How well do first-principles methods describe NaCdSb (Pnma)?

Longitudinal speed of sound
- calculated, r²SCAN+rVV10: 3.36 km/s
- measured: 2.84 km/s (at room temperature, by ultrasonic echoes)
- measured: 2.836 km/s (ceramic, measured speed of sound)

Mean speed of sound
- calculated, r²SCAN+rVV10: 2 km/s
- measured: 1.743 km/s (polycrystal)

Transverse speed of sound
- calculated, r²SCAN+rVV10: 1.79 km/s
- measured: 1.564 km/s (ceramic, measured speed of sound)
- measured: 1.56 km/s (at room temperature, by ultrasonic echoes)